SevenNet-0 (machine-learned potential) run on GaFeMg (I4mm, #107) (remark: not the ground state) finished: shear modulus (Hill average) = 30.63 GPa, Young's modulus (Hill average) = 80.75 GPa, elastic constant C11 = 85.07 GPa, elastic constant C12 = 73.94 GPa, elastic constant C13 = 58.45 GPa, elastic constant C33 = 115.5 GPa
GGA-PBEsol run on YScAuAg (P4mm) (remark: without LO-TO splitting) finished: highest zone-center phonon = 206 cm-1
PET-MAD-S 1.6 (machine-learned potential) run on Sn2Pb3S3Se2 (R3m, #160) finished: elastic constant C44 = 39.29 GPa, Poisson's ratio (Hill average) = 0.293, longitudinal speed of sound in a polycrystal = 3.545 km/s, transverse speed of sound in a polycrystal = 1.919 km/s, elastic Debye temperature = 212.4 K
r²SCAN run on Ag2CaS2 (P-3m1, #164) (remark: doubtful) finished: static dielectric constant = 15
LDA run on rock-salt TaC (Fm-3m) finished: density of states within about 0.4 eV of the Fermi level = 0.319 states/eV per atom
BEEF-vdW run on VHfCN (Pmn21, #31) finished: calculated band gap = 0.0 eV
evGW0@r2SCAN run on AlBaSiN3 (P21, #4) finished: calculated band gap = 4.2 eV
GGA-PBEsol run on LaZnSi (P4/nmm) finished: elastic constant C33 = 92.78 GPa, elastic constant C44 = 24.11 GPa, Drude plasma energy (mean over directions) = 3.789 eV, Drude plasma energy (in the basal plane) = 4.338 eV, Drude plasma energy (along c) = 2.328 eV, resistivity times mean free path, ρλ (mean over directions) = 13.66 10⁻¹⁶ Ω m²
r²SCAN run on Au2NaKTe2 (Amm2, #38) finished: mean electronic relative permittivity = 5.418, long-wavelength refractive index (mean over directions) = 2.328
PET-OMat-S (machine-learned potential) run on ZnIrBa2O6 (Fm-3m, #225), +2% biaxial strain in the (001) plane (remark: not the ground state) finished: energy relative to the unstrained cell = 4.803 meV/atom, mean in-plane stress, positive in tension = 2.616 GPa
MACE-MPA-0 (machine-learned potential) run on Sn3GeSi (R3m, #160) finished: lowest optical phonon at the zone centre (negative if imaginary) = 23.10 cm⁻¹
r²SCAN run on In3PBi2 (P3m1, #156) finished: volume = 34 Å³/atom
GGA-PBEsol run on geikielite (MgTiO3) (R-3) finished: formation energy = -3.1 eV/atom [experiment: formation enthalpy = -1576.2 kJ/mol]
LDA run on rocksalt scandium(III) nitride (Fm-3m, #225), +1.5% uniaxial strain along [111] finished: volume = 11 Å³/atom [experiment: unstrained ScN (Fm-3m): volume = 10.94 Å³/atom (diffraction)]
GLLB-SC run on BaPbTe2 (R-3m), on the lattice of BaCaTe2 finished: calculated band gap = 2.9 eV
r²SCAN run on PdZnAgCu (P4mm) finished: formation energy = -0.1 eV/atom
MACE-MPA-0 (machine-learned potential) run on AlZrSr2O6 (Fm-3m, #225) (remark: without LO-TO splitting) finished: highest zone-center phonon = 722 cm-1
HSE06 run on In2Sc2YN5 (R-3m, #166), -2.25% biaxial strain in the (0001) plane finished: calculated smallest direct gap = 2.803 eV
PET-MAD-S 1.6 (machine-learned potential) run on GaAlBP3 (P3m1) finished: formation energy = -0.3 eV/atom
r²SCAN run on R-diniobium pentoxide (C2/m, #12), +5.4% shear strain between [010] and [001] finished: energy relative to the unstrained cell = 6.793 meV/atom, shear stress = 2.876 GPa
r2SCAN+D3(BJ) run on Pt2TiS2Se4 (C2/m, #12) finished: volume = 21 Å³/atom
MACE-MPA-0 (machine-learned potential) run on zinc monoxide, -1.2% biaxial strain in the (10-10) plane finished: energy relative to the unstrained cell = 1.997 meV/atom, mean in-plane stress, positive in tension = -2.137 GPa
r²SCAN run on PtHfSi (F-43m, #216), +1% uniaxial strain along [001] finished: density = 11.94 g/cm³, mean distance to the nearest neighbour = 2.628 Å, shortest distance from Si to its first shell of neighbours = 2.628 Å, longest distance from Si to its first shell of neighbours = 2.628 Å, mean transverse strain = -0.354 %
rMS-RPBEl run on Co6ZnGaSn4 (P6/mmm) (remark: doubtful: it includes the strain energy of another functional's geometry) finished: formation energy = -0.1 eV/atom
PET-OMat-S (machine-learned potential) run on NiPtCo2Cu2 (P4/mmm, #123) (remark: without LO-TO splitting) finished: highest zone-center phonon = 266 cm-1
r²SCAN run on Rb2OsO2F4 (C2/m), +0.75% shear strain between [010] and [100] finished: static dielectric constant = 7
GFN1-xTB (tight binding) run on GaInP2 (P3m1, #156), at 1 GPa finished: volume = 24 Å³/atom
GGA-PBEsol run on BaAg2GeSSe3 (P1), +2% uniaxial strain along [100] finished: volume = 25 Å³/atom
HSE03 run on SnBe2GeP2As2 (C2, #5) finished: calculated band gap = 1.2 eV
PBEsol+U run on TiRaO3 (Pm-3m, #221) finished: mean electronic relative permittivity = 6.237, long-wavelength refractive index (mean over directions) = 2.497, birefringence (extraordinary less ordinary index) = 0.000
HSE06 run on Al3CuSc2 (P-6m2, #187) finished: volume = 18 Å³/atom
rVV10 run on Ge4SeS3 (Pm) finished: hole mass (harmonic mean over directions) = 0.629 m_e, shear modulus (Hill average) = 18.17 GPa, Young's modulus (Hill average) = 45.47 GPa, highest zone-centre vibration of the computed cell = 296.4 cm⁻¹, energy of mixing from GeSe and GeS in the Pnma structure = 5.282 meV/atom, Poisson's ratio (Hill average) = 0.252